{"formula": "Ta8Nb2CrMo", "sg": "I4/mmm", "xc": "PBEsol", "volume [Å³/atom]": 16.9}
{"formula": "Al5 Mo1", "sg": "P6322", "xc": "r2SCAN+rVV10", "volume [Å³/atom]": 15.1, "lab value": "volume = 15.43 Å³/atom (diffraction)"}